Relaxed structures from a DFT study of Fe on Zn's site in ZnTe (F-43m); neutral

They can include metastable forms, forms that only their symmetry keeps from distorting, and reference structures, such as a clean host or a free molecule. Many lattices were held, and may come from another functional.

A supercell with the defect (1 Fe, 32 Te and 31 Zn atoms, net moment 4 μB), relaxed in r2SCAN:
64
Lattice="0 12.228 0 -12.228 0 0 0 0 12.228" pbc="T T T"
Zn -9.168 3.057 0.002
Zn -6.114 6.112 0
Zn 0 6.113 0
Zn -3.062 9.168 0.003
Zn -6.114 12.227 0
Fe -0.002 12.224 -0.001
Te -10.695 1.517 1.518
Te -4.587 1.528 1.529
Te -7.642 4.586 1.529
Te -1.528 4.583 1.527
Te -10.7 7.643 1.527
Te -4.588 7.638 1.53
Te -7.641 10.697 1.529
Te -1.535 10.706 1.521
Zn -9.168 0.002 3.058
Zn -6.114 3.057 3.058
Zn 0.001 3.053 3.054
Zn -9.172 6.114 3.056
Zn -3.056 6.113 3.057
Zn -6.114 9.169 3.057
Zn 0 9.172 3.055
Zn -3.061 12.225 3.059
Te -7.642 1.528 4.588
Te -1.527 1.526 4.583
Te -10.7 4.582 4.583
Te -4.584 4.585 4.586
Te -7.644 7.641 4.586
Te -1.528 7.643 4.584
Te -10.7 10.7 4.583
Te -4.587 10.697 4.588
Zn -9.172 3.055 6.115
Zn -3.055 3.055 6.113
Zn -6.114 6.112 6.114
Zn 0.001 6.112 6.114
Zn -9.172 9.17 6.113
Zn -3.056 9.171 6.115
Zn -6.114 12.227 6.114
Zn 0 12.226 6.114
Te -10.701 1.526 7.644
Te -4.587 1.528 7.64
Te -7.644 4.585 7.642
Te -1.528 4.583 7.644
Te -10.7 7.643 7.644
Te -4.585 7.641 7.642
Te -7.641 10.697 7.64
Te -1.528 10.7 7.644
Zn -3.061 0.002 9.17
Zn -6.113 3.057 9.17
Zn 0 3.053 9.174
Zn -9.172 6.112 9.172
Zn -3.056 6.115 9.172
Zn -6.114 9.169 9.17
Zn 0 9.172 9.173
Zn -9.167 12.225 9.169
Te -7.641 1.528 10.698
Te -1.535 1.519 10.708
Te -10.7 4.583 10.7
Te -4.586 4.587 10.698
Te -7.641 7.639 10.698
Te -1.528 7.643 10.701
Te -10.694 10.707 10.707
Te -4.587 10.697 10.698
Zn -3.061 3.058 12.226
Zn -9.167 9.168 12.225

A supercell with the defect (1 Fe, 108 Te and 107 Zn atoms, net moment 4 μB), relaxed in r2SCAN:
216
Lattice="0 18.342 0 -18.342 0 0 0 0 18.342" pbc="T T T"
Zn -12.228 0 0
Zn -6.114 0 0.001
Zn -15.281 3.059 0.003
Zn -9.171 3.057 0
Zn -3.062 3.06 -0.001
Zn -12.226 6.115 -0.001
Zn -6.116 6.115 0.001
Zn 0 6.114 0
Zn -15.285 9.171 0
Zn -9.171 9.171 0
Zn -3.057 9.171 0.001
Zn -12.227 12.226 0.001
Zn -6.115 12.226 0
Zn 0 12.228 0
Zn -9.171 15.285 0
Zn -3.061 15.283 0.004
Te -16.808 1.52 1.519
Te -10.699 1.528 1.528
Te -4.587 1.529 1.53
Te -13.753 4.588 1.528
Te -7.643 4.586 1.529
Te -1.528 4.584 1.527
Te -16.813 7.643 1.528
Te -10.699 7.644 1.528
Te -4.585 7.642 1.529
Te -13.757 10.7 1.529
Te -7.643 10.698 1.529
Te -1.528 10.7 1.528
Te -16.814 13.759 1.527
Te -10.699 13.756 1.529
Te -4.589 13.754 1.529
Te -13.755 16.812 1.529
Te -7.643 16.814 1.528
Te -1.533 16.824 1.517
Zn -15.281 0.002 3.058
Zn -9.171 0 3.057
Zn -12.227 3.057 3.057
Zn -6.115 3.057 3.058
Zn 0.001 3.054 3.054
Zn -15.284 6.114 3.056
Zn -9.171 6.114 3.057
Zn -3.056 6.113 3.057
Zn -12.229 9.171 3.057
Zn -6.114 9.17 3.057
Zn 0 9.171 3.057
Zn -15.286 12.23 3.057
Zn -9.171 12.227 3.058
Zn -3.058 12.228 3.057
Zn -12.228 15.284 3.057
Zn -6.115 15.285 3.058
Zn -0.001 15.289 3.053
Zn -3.061 18.339 3.059
Te -13.753 1.529 4.587
Te -7.643 1.529 4.586
Te -1.528 1.527 4.583
Te -16.812 4.582 4.582
Te -10.699 4.586 4.586
Te -4.585 4.585 4.585
Te -13.757 7.643 4.585
Te -7.642 7.642 4.586
Te -1.528 7.642 4.585
Te -16.814 10.7 4.585
Te -10.7 10.7 4.586
Te -4.585 10.699 4.586
Te -13.757 13.757 4.585
Te -7.643 13.756 4.586
Te -1.529 13.76 4.582
Te -16.814 16.815 4.583
Te -10.699 16.813 4.586
Te -4.589 16.813 4.587
Zn -12.227 -0.001 6.115
Zn -6.116 0 6.116
Zn 0 0 6.114
Zn -15.284 3.056 6.114
Zn -9.171 3.057 6.115
Zn -3.056 3.056 6.113
Zn -12.228 6.114 6.114
Zn -6.114 6.114 6.114
Zn 0.001 6.112 6.113
Zn -15.285 9.171 6.114
Zn -9.171 9.171 6.114
Zn -3.057 9.171 6.114
Zn -12.229 12.228 6.114
Zn -6.114 12.228 6.114
Zn 0 12.23 6.112
Zn -15.286 15.286 6.113
Zn -9.171 15.285 6.115
Zn -3.058 15.286 6.114
Te -16.813 1.528 7.642
Te -10.699 1.529 7.643
Te -4.585 1.529 7.642
Te -13.757 4.586 7.642
Te -7.642 4.586 7.642
Te -1.528 4.585 7.642
Te -16.814 7.642 7.641
Te -10.699 7.643 7.642
Te -4.585 7.642 7.642
Te -13.757 10.7 7.642
Te -7.642 10.699 7.642
Te -1.528 10.701 7.641
Te -16.814 13.757 7.642
Te -10.7 13.756 7.642
Te -4.585 13.756 7.642
Te -13.757 16.813 7.642
Te -7.643 16.813 7.643
Te -1.528 16.814 7.642
Zn -15.285 0 9.171
Zn -9.171 0 9.171
Zn -3.057 0 9.171
Zn -12.229 3.057 9.172
Zn -6.113 3.057 9.171
Zn 0 3.057 9.171
Zn -15.285 6.114 9.172
Zn -9.171 6.114 9.171
Zn -3.057 6.114 9.171
Zn -12.228 9.171 9.171
Zn -6.114 9.171 9.171
Zn 0 9.171 9.171
Zn -15.285 12.228 9.171
Zn -9.171 12.228 9.171
Zn -3.057 12.228 9.171
Zn -12.228 15.285 9.171
Zn -6.114 15.285 9.171
Zn 0 15.285 9.171
Te -13.757 1.529 10.7
Te -7.643 1.529 10.698
Te -1.528 1.528 10.699
Te -16.814 4.585 10.7
Te -10.7 4.586 10.699
Te -4.585 4.586 10.699
Te -13.757 7.642 10.699
Te -7.642 7.643 10.699
Te -1.528 7.642 10.7
Te -16.814 10.7 10.7
Te -10.699 10.699 10.699
Te -4.585 10.7 10.699
Te -13.757 13.756 10.699
Te -7.642 13.756 10.699
Te -1.529 13.757 10.7
Te -16.814 16.814 10.699
Te -10.699 16.813 10.698
Te -4.585 16.813 10.7
Zn -12.226 0 12.226
Zn -6.115 0 12.227
Zn 0 0 12.229
Zn -15.286 3.056 12.23
Zn -9.171 3.057 12.228
Zn -3.058 3.056 12.229
Zn -12.229 6.114 12.229
Zn -6.114 6.114 12.228
Zn 0 6.112 12.23
Zn -15.285 9.17 12.228
Zn -9.171 9.171 12.228
Zn -3.057 9.171 12.228
Zn -12.228 12.228 12.228
Zn -6.114 12.228 12.228
Zn 0 12.229 12.23
Zn -15.285 15.285 12.228
Zn -9.171 15.285 12.228
Zn -3.056 15.285 12.229
Te -16.814 1.527 13.759
Te -10.699 1.529 13.756
Te -4.589 1.529 13.754
Te -13.757 4.585 13.757
Te -7.643 4.586 13.756
Te -1.529 4.582 13.76
Te -16.814 7.642 13.757
Te -10.7 7.643 13.756
Te -4.585 7.643 13.756
Te -13.757 10.699 13.756
Te -7.642 10.7 13.756
Te -1.529 10.7 13.757
Te -16.813 13.759 13.759
Te -10.698 13.756 13.756
Te -4.585 13.757 13.757
Te -13.752 16.813 13.753
Te -7.642 16.813 13.756
Te -1.529 16.815 13.758
Zn -9.171 0 15.285
Zn -3.062 0.003 15.283
Zn -12.228 3.057 15.285
Zn -6.116 3.057 15.285
Zn -0.001 3.053 15.289
Zn -15.286 6.112 15.286
Zn -9.171 6.114 15.285
Zn -3.058 6.114 15.286
Zn -12.228 9.171 15.285
Zn -6.113 9.171 15.285
Zn 0 9.171 15.285
Zn -15.285 12.228 15.286
Zn -9.17 12.228 15.285
Zn -3.056 12.229 15.286
Zn -12.226 15.285 15.285
Zn -6.114 15.285 15.285
Zn -0.001 15.287 15.288
Zn -15.28 18.338 15.282
Te -13.755 1.529 16.812
Te -7.643 1.529 16.813
Te -1.537 1.521 16.822
Te -16.814 4.583 16.815
Te -10.699 4.586 16.813
Te -4.589 4.588 16.813
Te -13.757 7.642 16.813
Te -7.643 7.644 16.813
Te -1.528 7.643 16.814
Te -16.814 10.7 16.813
Te -10.699 10.699 16.813
Te -4.585 10.7 16.813
Te -13.753 13.754 16.812
Te -7.643 13.756 16.813
Te -1.529 13.758 16.815
Te -16.807 16.821 16.821
Te -10.699 16.814 16.813
Te -4.587 16.813 16.813
Fe 0.001 0.002 18.338
Zn -15.281 15.282 18.339

A supercell with the defect (1 Fe, 32 Te and 31 Zn atoms, net moment 4 μB), relaxed in HSE06 with r2SCAN's correction to the forces for the k-mesh:
64
Lattice="0 12.2754 0 -12.2754 0 0 0 0 12.2754" pbc="T T T"
Zn -9.197 3.075 0.003
Zn -6.138 6.135 0.001
Zn -0.002 6.135 0.001
Zn -3.082 9.199 0.003
Zn -6.139 12.273 0.002
Fe -0.005 12.268 0.005
Te -10.716 1.542 1.533
Te -4.606 1.539 1.534
Te -7.666 4.611 1.535
Te -1.533 4.603 1.531
Te -10.74 7.675 1.531
Te -4.606 7.668 1.535
Te -7.668 10.74 1.534
Te -1.559 10.734 1.541
Zn -9.199 0 3.076
Zn -3.083 0 3.078
Zn -6.14 3.07 3.073
Zn -0.002 3.067 3.068
Zn -9.211 6.138 3.07
Zn -3.069 6.136 3.07
Zn -6.14 9.203 3.072
Zn -0.001 9.203 3.072
Te -7.668 1.538 4.606
Te -1.531 1.535 4.599
Te -10.74 4.603 4.6
Te -4.599 4.606 4.603
Te -7.673 7.673 4.603
Te -1.533 7.674 4.603
Te -10.74 10.744 4.599
Te -4.606 10.741 4.606
Zn -9.211 3.067 6.14
Zn -3.067 3.067 6.138
Zn -6.139 6.136 6.138
Zn 0 6.135 6.139
Zn -9.211 9.205 6.138
Zn -3.069 9.207 6.142
Zn -6.14 12.274 6.139
Zn -0.002 12.273 6.139
Te -10.74 1.534 7.672
Te -4.605 1.538 7.666
Te -7.672 4.605 7.669
Te -1.532 4.604 7.672
Te -10.74 7.674 7.671
Te -4.6 7.673 7.669
Te -7.668 10.74 7.666
Te -1.532 10.745 7.673
Zn -3.08 0.001 9.204
Zn -6.139 3.07 9.206
Zn 0.001 3.068 9.209
Zn -9.209 6.136 9.208
Zn -3.069 6.139 9.208
Zn -6.14 9.202 9.206
Zn -0.003 9.204 9.209
Zn -9.198 12.274 9.203
Te -7.666 1.538 10.738
Te -1.553 1.541 10.736
Te -10.738 4.604 10.74
Te -4.605 4.61 10.736
Te -7.666 7.668 10.737
Te -1.533 7.675 10.741
Te -10.718 10.737 10.735
Te -4.605 10.741 10.737
Zn -3.08 3.074 12.274
Zn -9.198 9.197 12.273

A supercell with the defect (1 Fe, 32 Te and 31 Zn atoms, net moment 4 μB), relaxed in PBEsol with r2SCAN's correction to the forces for the k-mesh:
64
Lattice="0 12.1413 0 -12.1413 0 0 0 0 12.1413" pbc="T T T"
Fe -12.135 0.002 -0.001
Zn -9.097 3.039 0.01
Zn -6.07 6.07 0.002
Zn 0 6.069 0.001
Zn -3.04 9.108 0.013
Zn -6.072 12.14 0.002
Te -10.624 1.499 1.468
Te -4.555 1.523 1.518
Te -7.58 4.562 1.521
Te -1.517 4.554 1.511
Te -10.621 7.594 1.512
Te -4.552 7.588 1.52
Te -7.584 10.623 1.517
Te -1.504 10.66 1.467
Zn -9.109 0.007 3.026
Zn -6.072 3.037 3.044
Zn -0.008 3.021 3.02
Zn -9.113 6.07 3.038
Zn -3.034 6.068 3.038
Zn -6.074 9.101 3.041
Zn 0 9.115 3.023
Zn -3.035 12.134 3.026
Te -1.513 1.513 4.545
Te -10.627 4.544 4.543
Te -1.511 7.6 4.544
Te -10.624 10.632 4.543
Te -4.548 10.626 4.55
Te -7.589 1.52 4.552
Te -4.545 4.555 4.556
Te -7.591 7.59 4.554
Zn -9.115 3.029 6.075
Zn -3.031 3.028 6.073
Zn -6.072 6.069 6.072
Zn -0.003 6.066 6.073
Zn -9.115 9.108 6.07
Zn -3.032 9.11 6.076
Zn -6.072 12.138 6.071
Zn 0 12.14 6.072
Te -10.624 1.513 7.596
Te -4.551 1.52 7.587
Te -1.511 4.543 7.597
Te -7.592 4.556 7.581
Te -10.626 7.599 7.594
Te -4.546 7.589 7.583
Te -7.588 10.624 7.586
Te -1.513 10.633 7.593
Zn -3.04 0.003 9.117
Zn -6.077 3.035 9.103
Zn -0.003 3.016 9.13
Zn -9.111 6.067 9.108
Zn -3.035 6.068 9.109
Zn -6.072 9.099 9.103
Zn -0.01 9.113 9.122
Zn -9.108 12.13 9.117
Te -7.584 1.521 10.621
Te -10.621 4.551 10.626
Te -4.557 4.559 10.618
Te -7.583 7.584 10.618
Te -1.518 7.591 10.627
Te -4.555 10.621 10.62
Te -1.519 1.487 10.67
Te -10.63 10.649 10.661
Zn -3.046 3.035 12.134
Zn -9.102 9.103 12.131
